{"formula": "In5N2As3", "sg": "Cm", "xc": "GGA-PBEsol", "average DOS within approximately ±0.4 eV of the Fermi level [states/eV per atom]": 0.067}
{"formula": "Mg2Sc3Ni2", "case": "(110)-oriented film, ~11 Å thick, indexed on the ordered crystal's axes, outermost Mg replaced by Cd", "xc": "GGA-PBEsol", "mean nearest-neighbour distance [Å]": 2.622, "z_max − z_min of the atomic positions [Å]": 9.635, "substituent–host nearest-neighbor distance in the film [Å]": 2.669}
{"formula": "SnTi2Se6", "sg": "P-31m", "xc": "MVS", "average DOS within approximately ±0.4 eV of the Fermi level [states/eV per atom]": 0.208}
{"formula": "Na4In4AsP3", "sg": "P1", "xc": "HSE", "mean As–neighbor distance (7 nearest neighbors) [Å]": 2.914}
{"formula": "YAgS2", "sg": "P3m1", "case": "(11-20) slab, 4.0 Å thick", "xc": "r2SCAN+D3(BJ)-ATM", "electron affinity [eV]": 3.1}
{"formula": "AgGaTe2", "sg": "I-42d", "case": "Co substituting for Ga, 1 in 8", "xc": "GGA-PBEsol", "lattice parameter along the a axis [Å]": 6.225, "c-axis lattice parameter [Å]": 12.11, "average distance from the dopant site to its 4 nearest neighbors [Å]": 2.468, "per-atom volume change ΔV/V0 [%]": -1.625}
{"formula": "tetradymite-type Bi2Te2Se", "sg": "R-3m", "case": "Cl substituting for Te, 1 in 14", "xc": "r2SCAN+D3(BJ)", "calculated largest gap near EF [eV]": 0.553, "calculated energy of the lowest unoccupied state relative to the highest occupied state [eV]": 0.000, "experimental value": "undoped Bi2Te2Se (kawazulite, rhombohedral tetradymite-type, R-3m): band gap 0.3 eV (single crystal, 295 K, infrared reflectance with Kramers-Kronig analysis)"}
{"formula": "BeZn3Se4", "sg": "I-42m", "case": "(100) slab, 8.3 Å thick", "xc": "HSE", "mean nearest-neighbour distance [Å]": 2.269, "height difference between the highest and lowest nuclei in the film [Å]": 8.817, "closest atom–atom distance [Å]": 2.151}
{"formula": "Hf3Ti2S2Se8", "sg": "P3m1", "case": "neutral hafnium vacancy (V_Hf) (site 3 of 3), 45-atom simulation cell, with respect to the elemental phases", "xc": "rev-vdW-DF2", "remark": "doubtful: it includes the strain energy of another functional's geometry", "E_form [eV]": 7.1}
{"formula": "Nb15In", "sg": "Pm-3m", "xc": "N12", "average DOS within approximately ±0.4 eV of the Fermi level [states/eV per atom]": 1.148}
{"formula": "Tl2GeSe3", "sg": "P-1", "case": "sulfur-on-selenium substitution (S_Se) (site 2 of 3), 1/18 substitution", "xc": "r²SCAN", "lattice parameter along the a axis [Å]": 7.005, "cell parameter along the b axis [Å]": 7.073, "c-axis lattice parameter [Å]": 8.816, "mean shortest interatomic distance from the doping site [Å]": 2.174, "per-atom volume change ΔV/V0 [%]": -0.350}
{"formula": "Y3Cu2Ga9", "sg": "C2/m", "case": "Sn substituting for Ga (6-fold site), 1 in 18", "xc": "GGA-PBEsol", "average DOS within approximately ±0.4 eV of the Fermi level [states/eV per atom]": 0.311}
{"formula": "Ca3YAl8", "sg": "P3m1", "case": "neutral Al-on-Ca antisite (next to 12 Al, 1 Ca and 3 Y), 36-atom cell", "xc": "r2SCAN-L", "average DOS within approximately ±0.4 eV of the Fermi level [states/eV per atom]": 0.526}
{"formula": "AcBr2I", "sg": "Cmcm", "case": "(001) slab, 9.5 Å thick", "xc": "HISS", "valence band maximum below the vacuum level [eV]": 7.8}
{"formula": "Sr2AgGa", "sg": "P4/mmm", "case": "(110) slab, 5.4 Å thick", "xc": "PET-OMat-S (machine-learned potential)", "γ_surf [J m-2]": 0.4}
{"formula": "hcp Ag", "sg": "P6_3/mmc", "case": "zirconium on a lattice site (Zr_Ag), 1/36 substitution", "xc": "MACE-MPA-0 (machine-learned potential)", "substitution energy [eV]": 0.3}
{"formula": "Ge7Si9", "sg": "Cm", "case": "phosphorus-on-silicon substitution (P_Si) (site 7 of 9), 3.7% P substitution", "xc": "r²SCAN", "average distance from the dopant site to its 4 nearest neighbors [Å]": 2.397, "per-atom volume change ΔV/V0 [%]": -0.262}
{"formula": "fluorite-type PtSn2", "case": "cadmium-on-platinum substitution (Cd_Pt), 1/8 substitution", "xc": "DFT-LDA", "remark": "doubtful", "substitution energy [eV]": 2.2}
{"formula": "Pd5Al6", "sg": "C2/m", "case": "Zn substituting for Al (12-fold site), 1 in 30", "xc": "HSE", "average DOS within approximately ±0.4 eV of the Fermi level [states/eV per atom]": 0.265}
{"formula": "MgTi2Ir2Co2Al", "sg": "P-4m2", "case": "neutral cobalt-on-magnesium antisite (Co_Mg), 32-atom supercell", "xc": "r²SCAN", "average DOS within approximately ±0.4 eV of the Fermi level [states/eV per atom]": 0.353, "degree of spin polarisation around EF [%]": 45.40, "net spin magnetization integrated over the cell [μ_B]": 7.018, "maximum local spin moment [μ_B]": 2.009}
{"formula": "TaNi14Zn", "sg": "P4/mmm", "case": "neutral tantalum-on-nickel antisite (Ta_Ni) (site 2 of 5), 32-atom simulation cell, with respect to the elemental phases", "xc": "r²SCAN", "remark": "doubtful: it includes the strain energy of another functional's geometry", "E_form [eV]": -0.7}
{"formula": "SrAuP", "sg": "Immm", "xc": "r2SCAN+SOC", "remark": "doubtful", "average DOS within approximately ±0.4 eV of the Fermi level [states/eV per atom]": 0.097}
{"formula": "AgZnPO4", "sg": "I-4", "xc": "r²SCAN", "V/N [Å³ per atom]": 14, "experimental value": "AgZnPO4 (P21/c): volume 14.08 Å³/atom (296 K, diffraction)"}
{"formula": "Ba2SiTeS3", "sg": "Cc", "xc": "TASK", "electron effective mass [m_0]": 0.80}